Simulation summary

| Formula | Space group | Functional | Reuss-averaged bulk modulus BR at room temperature (ML potential) [GPa] | experimental value |
|---|---|---|---|---|
| half-Heusler TaFeSb | F-43m | PET-OMAD, Reuss's bound at 300 K (on a structure that the potential relaxed and DFT didn't) | 174 | - |
| HoNbO4 | C2/c | a learned potential, Reuss's bound at 300 K, on a structure that the potential relaxed and DFT didn't | 154.5 | bulk modulus 185 GPa (fergusonite, monoclinic, 300 K, high-pressure powder XRD) |
| 211 MAX phase Lu2SnC | - | a learned potential, Reuss's bound at 300 K, on a structure that the potential relaxed and DFT didn't | 90.7 | - |
| Zr5CoPb3 | P63/mcm | a learned potential, Reuss's bound at 300 K, on a structure that the potential relaxed and DFT didn't | 108.4 | - |